[PET-OMat-S (machine-learned potential)] InGaAl2SbAs3 (space group Pm): formation energy = -0.27 eV/atom
[PBEsol] tetragonal ordered AlAs0.5Sb0.5 (space group P-4m2): lattice constant a = 4.182 Å, lattice constant c = 5.922 Å
[PET-OMat-S (machine-learned potential)] Nb3O8 (space group Cmmm): highest zone-centre vibration of the computed cell = 764.7 cm⁻¹
[LDA] tetragonal Hf2MgCaP4 (space group P4/mmm) (remark: doubtful): density of states within about 0.4 eV of the Fermi level = 0.281 states/eV per atom
[PBE+D3] hexagonal ZnAl (space group P-6m2), Ag_Al, 1 in every 18 substituted (remark: doubtful: it includes the strain energy of another functional's geometry): substitution energy = -0.26 eV
[r2SCAN] monoclinic Ga2In3Te3Se2 (space group C2/m): density of states within about 0.2 eV of the Fermi level = 0.408 states/eV per atom
[HSE06@PBE] monoclinic MoWS3Se (space group Cm), sheet, 3-layer stack (remark: doubtful): electron affinity = 4.74 eV
[vdW-DF-C09] L12 Ni3Fe (space group Pm-3m): density of states within about 0.2 eV of the Fermi level = 0.752 states/eV per atom, spin polarisation near the Fermi level = -59.45 %, largest spin moment on one atom = 2.811 μB [measured: ordered moment = 2.97 μB (for Fe, neutron diffraction)]
[PBE] In2GaAlO6 (space group P-6m2), Cd substituting for In, 1 in 6: calculated widest gap near the Fermi level = 1.726 eV, calculated gap between filled and empty levels = 0.000 eV
[PBEsol] cubic ZnTe, (110) surface plane, 8.6 Å thick: surface energy = 0.33 J/m2 [measured: surface energy = 0.56 J/m² ((110) face, fracture energy, fracture experiments)]
[PET-OMAD-S (machine-learned potential)] cubic RbCsTeBr6 (space group F-43m): transverse speed of sound in a polycrystal = 1.050 km/s, elastic Debye temperature = 107.2 K
[HSE06@PBE] cubic Na3OCl (space group Pm-3m), neutral v_O, supercell of 35 atoms (remark: doubtful): calculated widest gap near the Fermi level = 2.291 eV